Simulation summary

| formula | space group | method | volume [Å³ per atom] | expt. |
|---|---|---|---|---|
| cubic CsI3Sn | - | DFT-r2SCAN | 48 | CsI3Sn (Pnma): volume = 43.59 Å³/atom (300 K, diffraction) |
| Ba2Sb | Pnma | r²SCAN+rVV10 | 42 | - |
| rhombohedral CdF6Ni | R-3 | r²SCAN+rVV10 | 14 | - |
| hexagonal AgBaSn | P-6m2 | DFT-r2SCAN | 31 | - |